Calculated properties

1. monoclinic MoAl4 (Cm, no. 8): r²SCAN volume 16 Å^3/atom
2. Ca2La2MgTi3O12 (P-1): r2SCAN+rVV10 volume 12 Å^3/atom
3. Y3NbO (Pm-3m): r2SCAN+rVV10 E_form -1.1 eV atom⁻¹
4. cubic Cu (Fm-3m, no. 225): Meep, on r2SCAN wire-grid extinction ratio (ER) at λ = 248 nm 24.3 dB, WGP transmittance at 248 nm 44 %
5. PbZrO3 (Amm2): r²SCAN E_form -2.7 eV atom⁻¹
6. orthorhombic MgMnO4 (Cmcm, no. 63): r²SCAN volume 12 Å^3/atom
7. rhombohedral Ac3N2 (R-3m, no. 166), (0001) surface plane: r²SCAN surface energy γ 0.5 J/m²
8. orthorhombic Ba3RhO5 (Immm, no. 71), (011) surface plane: r²SCAN surface energy γ 0.7 J/m²
9. orthorhombic Nb3GaN (Cmcm, no. 63): r²SCAN shear modulus of elasticity 101 GPa, modulus of elasticity in tension 263 GPa
10. rhombohedral Cu3TaTeS3 (R3m, no. 160): r2SCAN+rVV10 density ρ 5.75 g/cm³, decomposition energy (negative if stable) 9 meV/atom, atomisation energy per atom 4.66 eV atom⁻¹
11. trigonal Ra5Ta4O15 (P-3m1, no. 164): Boltzmann equation in r2SCAN relative coherence contribution to the lattice thermal conductivity at room temperature (BTE, r2SCAN) 14.00 %, highest-to-lowest directional ratio of lattice thermal conductivity κl at room temperature obtained by solving the BTE with r2SCAN force constants 1.39, minimum over directions of the r2SCAN lattice thermal conductivity (LTC) at room temperature 2.22 W m⁻¹ K⁻¹, average phonon broadening relative to mode frequency at room temperature from the BTE with the r2SCAN functional 2.15 %, κl,avg (300 K, phonon BTE, r2SCAN) 2.79 W m⁻¹ K⁻¹
12. tetragonal Ta3B2 (P4/mbm, no. 127): r2SCAN+rVV10 bulk modulus B 276 GPa
13. triclinic Ba3Ga4O9 (P-1, no. 2): r2SCAN0 computed energy gap 5.8 eV
14. trigonal Ba7Nb4MoO20 (P3m1, no. 156): r2SCAN+rVV10 E_form -3.2 eV atom⁻¹
15. trigonal BiNiIO6 (P-31c, no. 163): r2SCAN+U mean free path at which the normalized cumulative κph reaches 0.5 at room temperature in r²SCAN+U BTE calculations 23.2 nm, four-phonon contribution to the total scattering rate of heat-carrying phonons at room temperature (BTE, r2SCAN+U) 7.7 %
16. orthorhombic Nb2BN (Cmcm, no. 63): phonons alone in r2SCAN, at 300 K electron mean free path at room temperature 8.0 nm, phonon-limited electrical resistivity at room temperature 24.38 μΩ cm
17. monoclinic SrFeTeO6 (C2, no. 5): HSE06 (remark: with a line 91% as strong at 258 cm⁻¹) strongest IR peak position in HSE06 524 1/cm
18. SrMnTeO6 (P312): r2SCAN+U (remark: without scattering by spins) κL along a at room temperature (BTE, r2SCAN+U) 12.54 W m⁻¹ K⁻¹, r2SCAN+U phonon thermal conductivity in the b direction at room temperature from the Boltzmann transport equation 12.54 W m⁻¹ K⁻¹, lattice thermal conductivity along the c axis at room temperature (BTE, r2SCAN+U) 5.77 W m⁻¹ K⁻¹, r2SCAN+U Boltzmann-transport lattice thermal conductivity κl along the highest-κ direction at room temperature 12.54 W m⁻¹ K⁻¹, κl,avg (300 K, isotopically pure, BTE, r²SCAN+U) 10.41 W m⁻¹ K⁻¹
19. monoclinic InSbSe4 (P2/m, no. 10): r2SCAN+rVV10 volume 26 Å^3/atom
20. ZrTiO4 (P21212): DD-RSH-CAM with spin-orbit coupling computed energy gap 5.4 eV; vs experiment: ZrTiO4 (alloy, Pbcn): band gap 3.65 eV (diffuse reflectance at room temperature)
21. rhombohedral RbKSn2O3 (R-3m, no. 166): r2SCAN+rVV10 density ρ 4.47 g/cm³, decomposition energy (negative if stable) 6 meV/atom, atomisation energy per atom 4.08 eV atom⁻¹
22. monoclinic Mg3CdO4 (Cm, no. 8), (010) surface plane: r²SCAN surface energy γ 1.3 J/m²
23. rhombohedral Pt3Au2 (R-3m, no. 166): r²SCAN density ρ 20.15 g/cm³, decomposition energy (negative if stable) 28 meV/atom, atomisation energy per atom 4.72 eV atom⁻¹, DOS(EF) 0.88 per eV per atom
24. cubic ScNi4Zn (F-43m, no. 216): r²SCAN magnetization M 0.0 μB/atom
25. rhombohedral K2PbBe2F8 (R-3m, no. 166): the Bethe-Salpeter equation for an X-ray absorption spectrum (on r2SCAN's bands) BSE absorption cross-section at the first Be K-edge peak 15 Mb
26. monoclinic Cu2ZnSiTe2Se2 (C2, no. 5): r2SCAN's bands fitted to HSE06's (with spin-orbit coupling) Eg used (HSE06+SOC) 1.24 eV
27. orthorhombic InAlSeS2 (Cmc21, no. 36): a calculation of effective masses (r2SCAN on HSE06's structure, without spin-orbit coupling) DOS effective mass of electrons mde 0.41 m_0, DOS effective mass md* for holes 3.96 m_0, avg. mh* 2.35 m_0, smallest vertical gap to the next band up among states near the conduction band edge 0.76 eV, m*e along the lightest axis 0.38 m_0, m*e along the heaviest axis 0.55 m_0
28. r-BS: HSE06 computed Eg (direct) 4.27 eV
29. Cd3ZnS4 (I-42m): r2SCAN+rVV10 κL along a at room temperature (BTE, r2SCAN) 8.29 W m⁻¹ K⁻¹, component of the lattice thermal conductivity tensor along b at room temperature (DFT-r2SCAN, BTE) 8.29 W m⁻¹ K⁻¹, κph ∥ c (300 K, BTE, r2SCAN) 7.72 W m⁻¹ K⁻¹, phonon mean free path at 50% cumulative lattice thermal conductivity at room temperature (BTE, r2SCAN) 133.3 nm, directionally averaged lattice thermal conductivity κl at room temperature for a monoisotopic composition (Peierls–Boltzmann equation, r2SCAN) 8.38 W m⁻¹ K⁻¹, four-phonon contribution to the total scattering rate of heat-carrying phonons at room temperature (BTE, r2SCAN) 27.9 %
30. rhombohedral Sr2Au6Ge3 (R-3c, no. 167), (11-26) surface plane: r²SCAN surface energy γ 0.7 J/m²
31. LiNdSb2 (P4/nmm): Meep, on r2SCAN wire-grid extinction ratio (ER) at λ = 248 nm 27.9 dB, WGP transmittance at 248 nm 46 %
32. rhombohedral CuCrTe2 (R3m, no. 160), temperature: 300, mass of: Te, mass: 79.0: Boltzmann equation in the hybrid HSE06, with Te's mass set to 79 (remark: without scattering by electrons or spins, k-mesh untested; metallic, and in good metals electrons carry most of the heat; the lattice part leaves out scattering by electrons, so may be too high) average κL at room temperature (HSE06 BTE, one element's mass modified) 3.48 W m⁻¹ K⁻¹, phonon thermal conductivity κph in the best heat-conducting direction at room temperature from HSE06 Boltzmann transport, with the mass of one atomic species altered 3.82 W m⁻¹ K⁻¹, lattice thermal conductivity along the least conductive direction at room temperature (BTE, HSE06, atomic mass of one element changed) 2.80 W m⁻¹ K⁻¹, κL,max/κL,min at room temperature (HSE06 phonon BTE, mass of one element altered) 1.37, average isotopically pure lattice thermal conductivity at room temperature (BTE, HSE06, atomic mass of one element changed) 3.50 W m⁻¹ K⁻¹, a-axis phonon thermal conductivity κph at room temperature from HSE06 Boltzmann transport with one element's mass artificially changed 3.82 W m⁻¹ K⁻¹